Al8Se5S3 [P3m1], on the lattice of Ga8Se5S3 by PBE+D3(BJ) => avg. NN distance r<sub>NN</sub> 2.410 Å, average Al-site bond length (4 nearest neighbors) 2.447 Å
2H-GaAs by DFT (r2SCAN) => compression modulus 72 GPa; vs lab value: GaAs (F-43m): bulk modulus = 75.3 GPa (298 K, adiabatic)
tetragonal HfSiGe<sub>2</sub> [P-4m2] by DFT (PBEsol) (remark: without LO-TO splitting) => maximum zone-center phonon frequency (no LO-TO splitting) 328 1/cm
AuAsSn2O6 [Pmm2], on the lattice of AuSbSn2O6 by DFT (PBE) => avg. NN distance r<sub>NN</sub> 2.057 Å, average As-site bond length (4 nearest neighbors) 1.999 Å
trigonal Al<sub>3</sub>N<sub>2</sub>P [P3m1] by DFT (r2SCAN) => volume per atom 13 Å³/atom
tetragonal MnCoPt<sub>3</sub>Ni<sub>3</sub> [P-4m2] by PET-OMat-S (machine-learned potential) => G<sub>VRH</sub> 82.51 GPa, Hill Young's modulus E<sub>H</sub> 214.5 GPa, C11 250.6 GPa, C12 151.2 GPa, C13 138.3 GPa, C33 252.7 GPa
trigonal CsCu<sub>3</sub>S<sub>2</sub> [P-3m1], -4.5% uniaxial strain along [1-100] by hybrid DFT (HSE06) => calculated E<sub>gap</sub> 2.4 eV
orthorhombic GaBAsSb [Pmm2] by PET-MAD-S 1.6 (machine-learned potential) => lowest Γ-point phonon frequency excluding acoustic modes (imaginary reported as negative) 103.4 1/cm
tetragonal Ga<sub>3</sub>Al<sub>2</sub>N<sub>5</sub> [I-4m2] by TPSS => calculated E<sub>gap</sub> 2.4 eV; vs lab value: Al0.4Ga0.6N (alloy, wurtzite, P63mc): band gap = 4.22 eV (film, 295 K, optical transmission)
cubic TiSiO<sub>4</sub> [F-43m] by DFT (PBEsol) => lowest Γ-point phonon frequency excluding acoustic modes (imaginary reported as negative) 27.73 1/cm, one-third of the trace of the high-frequency dielectric tensor 2.597, long-wavelength index of refraction (isotropic average) 1.612, optical anisotropy Δn (n<sub>e</sub> − n<sub>o</sub>) 0.000
Zn4SnGeSi2N8 [P1] by DFT (PBE) => longest Sn bond length in the first coordination shell 2.076 Å
tetragonal perovskite SrTaNO<sub>2</sub> by DFT (PBE) (remark: doubtful: it includes the strain energy of another functional's geometry) => E<sub>form</sub> -2.4 eV per atom
orthorhombic Pb<sub>3</sub>Zr<sub>2</sub>TiO<sub>9</sub> [Amm2], -1.5% biaxial strain in the (100) plane by MACE-MPA-0 (machine-learned potential) => energy difference ΔE with respect to the unstrained lattice 3.611 meV atom⁻¹, average in-plane normal stress (+ tensile, − compressive) -2.830 GPa
NiAs-type NiTe by vdW-DF-cx => electronic DOS in a window of about ±0.2 eV centered on the Fermi energy 0.605 states/eV per atom, ⟨v<sub>F</sub>⟩ 4.909 10⁵ m/s
orthorhombic Sc<sub>3</sub>RuC<sub>4</sub> [Immm], -3% biaxial strain in the (001) plane, other dimensions held by PET-MAD-S 1.6 (machine-learned potential) => energy difference ΔE with respect to the unstrained lattice 28.02 meV atom⁻¹, average in-plane normal stress (+ tensile, − compressive) -14.09 GPa
monoclinic Cu<sub>2</sub>ScAlO<sub>4</sub> [P2/m] by SevenNet-l3i5+D3(BJ) (machine-learned potential) => lowest Γ-point phonon frequency excluding acoustic modes (imaginary reported as negative) 51.91 1/cm
Li8HfO6 [R-3], +3% uniaxial strain along [0001] by GLLB-SC => directionally averaged hole effective mass (harmonic mean) 1.997 m_e
calcite-type SrCO3 [R-3c], -1.5% uniaxial strain along [1-100] by SevenNet-l3i5+D3(BJ) (machine-learned potential) => energy difference ΔE with respect to the unstrained lattice 0.594 meV atom⁻¹, applied uniaxial stress (σ > 0 for tension) -0.852 GPa
alpha-NaOH, +1.5% biaxial strain in the (001) plane by DFT (PBEsol) (remark: doubtful) => directionally averaged hole effective mass (harmonic mean) 1.317 m_e
orthorhombic PbBr<sub>2</sub> [Cmce], +0.5% biaxial strain in the (001) plane by DFT (LDA) => volume per atom 33 Å³/atom; vs lab value: unstrained PbBr2 (Pnma): volume = 30.34 Å³/atom (diffraction)
tetragonal SnCSi<sub>6</sub> [P-42m], -1% biaxial strain in the (001) plane by DFT (PBE) => volume per atom 19 Å³/atom
B20 RuSi by PET-OMat-S (machine-learned potential) => volume per atom 13 Å³/atom
Ba2TiRuO6 [P4/mmm] by DFT (LDA) => volume per atom 12 Å³/atom
hexagonal CoAg [P-6m2], no spin by DFT (PBEsol) => relative energy (reference: run with ferromagnetic initial moments) 321.6 meV per Co atom
hexagonal TaNbN<sub>2</sub> [P-6] by DFT (r2SCAN) => electronic DOS in a window of about ±0.4 eV centered on the Fermi energy 0.120 states/eV per atom
rhombohedral Zr<sub>2</sub>IrAuSn<sub>2</sub> [R3m] by DFT (r2SCAN) (remark: doubtful: it includes the strain energy of another functional's geometry) => E<sub>form</sub> -0.9 eV per atom
K3TaNb2O9 [Cm], +3% biaxial strain in the (001) plane, other dimensions held by DFT (PBEsol) => m<sub>e</sub>* 0.59 m_e
orthorhombic Cr<sub>2</sub>Fe<sub>2</sub>Ni [Fmm2] by DFT (PBE) => E<sub>form</sub> 0.0 eV per atom
TiO2 [P42/nmc] by DFT (PBE) (remark: without LO-TO splitting) => maximum zone-center phonon frequency (no LO-TO splitting) 633 1/cm; vs lab value: TiO2 (rutile, P42/mnm): highest zone-centre phonon = 826 cm⁻¹ (Raman-active B2g mode)
Ru3RhCo2Al6 [Cm], -2.4% biaxial strain in the (001) plane by DFT (PBEsol) => volume per atom 12 Å³/atom
tetragonal YPaO<sub>4</sub> [I4<sub>1</sub>/amd], +4.5% biaxial strain in the (001) plane, other dimensions held by r2SCAN+D3(BJ) => static relative permittivity 34
willemite-II Si<sub>3</sub>N<sub>4</sub> by HSE06@PBE => calculated direct band gap 5.748 eV; vs lab value: Si3N4 (c (cubic), Fd-3m): band gap = 4.8 eV